DFT results

Bi2Sb4Se2Te7 (space group Cm); DFT-PBEsol; lattice constant a: 22.10 Å; lattice constant b: 4.249 Å; lattice constant c: 10.22 Å; β of the conventional cell: 103.8 °
LaOS (space group Cmce); hybrid DFT (HSE06); calculated widest gap near the Fermi level: 2.474 eV; calculated gap between filled and empty levels: 2.474 eV [observed: band gap 2.56 eV (powder, diffuse reflectance)]